DFT results

| Compound | Space group | Case | Theory | Result | experiment |
|---|---|---|---|---|---|
| orthorhombic BaSi2O2N2 | Pbcn | (001) face | HSE06, with the vacuum from r2SCAN | ionisation energy by HSE06 5.43 eV; electron affinity by HSE06 0.99 eV | - |
| Mg4CdTe5 | I-4 | (210) surface, atoms: as cut, against: water | r2SCAN+rVV10 | semilocal ionisation energy 5.25 eV; semilocal electron affinity 2.58 eV; margin for making hydrogen at pH 7 without a hybrid 1.45 eV; margin for making oxygen at pH 7 without a hybrid -0.01 eV; limiting margin for splitting neutral water without a hybrid -0.01 eV | - |
| trigonal Hg6SiAs2Te2F6 | P3m1 | - | r2SCAN+rVV10 | formation energy -1.4 eV/atom | - |
| Na6Nb5SbF36 | P1 | - | optB86b-vdW | formation energy -3.1 eV/atom | - |
| Li2CdSiSe4 | P-421m | Ag on Cd's site | the study of a defect (r2SCAN, against HSE06's band edges, with one trapped carrier's self-interaction removed) | defect's formation energy in mid-gap, under the growth that favours it -0.16 eV | - |
| MgRu3Si4 | P-1 | - | HSE06 | calculated band gap 0.5 eV | - |
| orthorhombic HfLa2Te4Se | Pnma | - | r2SCAN+rVV10 | volume 29 Å³/atom | - |
| orthorhombic WTi3Sc4N8 | Pmmn | - | r²SCAN | formation energy -1.9 eV/atom | - |
| L21 AlTiCu2 | - | - | r²SCAN | volume 13 Å³/atom | volume 13.66 Å³/atom (diffraction) |
| monoclinic NiMgY2O6 | P21/c | - | r²SCAN | volume 11 Å³/atom | - |
| orthorhombic ZnBaF4 | Cmc21 | - | r²SCAN | magnetic moment 0.0 μB/atom | - |
| trigonal Y4As2Se3 | P-3m1 | - | r2SCAN+D4 | volume 27 Å³/atom | - |